Calculated properties

SC16 GaAs; PET-OMAD-S (machine-learned potential); volume: 20.9 Å^3/atom [measured: GaAs (F-43m): volume 22.59 Å³/atom (diffraction)]